First-principles data

Formula & Space group & System & observed & Method & Result \\
\hline
delta-lanthanum metaborate & - & temperature: 300 & - & Boltzmann equation in r²SCAN & κ$_l$,avg at room temperature (r²SCAN) 5.9 W/(m·K); smallest principal value of the lattice thermal conductivity tensor at room temperature from the Boltzmann transport equation with r²SCAN 5.71 W/(m·K); κ$_L$ anisotropy (max/min) at room temperature from the r²SCAN phonon BTE 1.06; average relative linewidth ⟨Γ/ω⟩ at room temperature from the r2SCAN phonon Boltzmann equation 1.25 %; proportion of κ$_L$ due to wave-like phonon tunnelling at room temperature (Boltzmann equation, r2SCAN) 10.25 % \\
Y$_2$CoAl$_8$ & P4/mmm, no. 123 & - & - & DFT-r2SCAN & enthalpy of formation -0.44 eV/atom \\
BaCaInSbO$_6$ & P2$_1$, no. 4 & wavelength: 266, thickness: 1200, diameter: 40, bias: 3, gap: HSE06, bands: semilocal & - & HSE06, with r²SCAN's spin-orbit correction & computed photodiode band gap 3.44 eV \\
Sr$_3$GeN$_2$ & P4/mbm, no. 127 & - & - & DFT-r2SCAN & ρ$_{calc}$ 4.60 g/cm3; energy above the lowest-energy combination of other phases 51 meV atom⁻¹; atomisation energy per atom 3.85 eV/atom; Fermi-level density of states 0.18 per eV per atom \\
wurtzite aluminum arsenide & P6$_3$mc, no. 186 & - & - & r²SCANh & net magnetic moment μ 0.00 Bohr magnetons per atom \\
Li$_2$WN$_2$ & P6$_3$/mmc, no. 194 & - & - & DFT-r2SCAN & enthalpy of formation -0.80 eV/atom \\
antiferrodistortive strontium titanate & - & - & band gap = 3.26 eV (perovskite, single crystal, 3 K, optical absorption) & DFT-HSE06 & computed band gap 3.44 eV \\
K$_3$TaNb$_2$O$_6$(BO$_3$)$_2$ & Cm, no. 8 & - & - & DFT-HSE06 & computed min. direct gap 3.97 eV; computed SOC-corrected band gap 3.86 eV \\
LiMgGeSi$_2$N$_5$ & P2$_1$, no. 4 & - & - & r²SCAN, of the electrons alone, at long wavelengths & Δn 0.080; refractive index 2.082 \\
Cd$_4$BeSe$_5$ & I$\bar{4}$, no. 82 & - & - & AMSET without the carriers' screening of phonons (r²SCAN's bands fitted to HSE06's, with spin-orbit coupling) & POP share of the total electron scattering rate at 600 K (pure crystal) 97 %; n-type power factor anisotropy at 600 K (AMSET, best-axis peak over worst-axis value at the same doping) 1.0; n-type PF_max at 600 K (AMSET, best axis) 3.9 μW/(cm K²); σ (AMSET, n$_e$ = 10¹⁹ cm⁻³, T = 600 K) 152 S/cm; electron drift mobility μ computed using AMSET at a carrier density of 10¹⁹ cm⁻³ and 600 K 95 cm² V⁻¹ s⁻¹ \\
ordered Hg$_{0.5}$Zn$_{0.5}$SiAs$_{1.5}$P$_{0.5}$ & P1, no. 1 & - & - & r²SCANh & static dielectric constant ε$_0$ 13.8 \\
Bi$_{17}$W$_3$O$_{33}$ & P1, no. 1 & - & - & HSE06, on the structure from r²SCAN+U & high-frequency dielectric constant 5.85 \\
ScTiV2 & Fm-3m & - & - & DFT-PBEsol & modulus of elasticity in shear 29 GPa; elastic modulus 79 GPa \\
LiLu2AgMg8S12 & P2/m & - & - & DFT-r2SCAN & cell volume per atom 18.6 Å³/atom \\
SrHgO$_2$ & R$\bar{3}$m, no. 166 & - & - & DFT-r2SCAN & modulus of elasticity in shear 14 GPa; elastic modulus 39 GPa \\
MnSc$_2$GeO$_6$ & R3, no. 146 & - & - & r²SCAN+U & computed band gap 3.48 eV \\